- ordered PbS0.5Se0.5 in P4/mmm: MACE-MPA-0 (machine-learned potential) volume 28.8 Å³/atom
- zinc-blende Sn0.5Si0.5: GFN1-xTB (tight binding) volume 27.4 Å³/atom
- Sn2Sb2SeTe4 in Cm: PET-MAD-S 1.6 (machine-learned potential) volume 33.3 Å³/atom
- GaAl3B2As4P2 in Cm: PET-OMat-S (machine-learned potential) volume 19.1 Å³/atom
- NaCuO in I4/mmm: r²SCAN volume 14.9 Å³/atom; vs observed: volume = 15.27 Å³/atom (diffraction)
- ordered Mg0.75Zn0.25Se in P-43m: PBE volume 26.1 Å³/atom
- InGa3As4 in P-43m: PBEsol volume 24.0 Å³/atom
- FeOCl-type HfNCl: PBE+D3(BJ) volume 19.3 Å³/atom
- Al2GaTi3 in P2/m: MACE-MPA-0 (machine-learned potential) volume 16.0 Å³/atom
- FeNbSb half-Heusler: PET-OMat-S (machine-learned potential) volume 17.7 Å³/atom
- GaS in R-3m: r2SCAN+D3(BJ) volume 21.7 Å³/atom; vs observed: GaS (P63/mmc): volume = 21.57 Å³/atom (diffraction)
- SnGe3S6Se2 in R-3m: PET-OMAD-S (machine-learned potential) volume 20.5 Å³/atom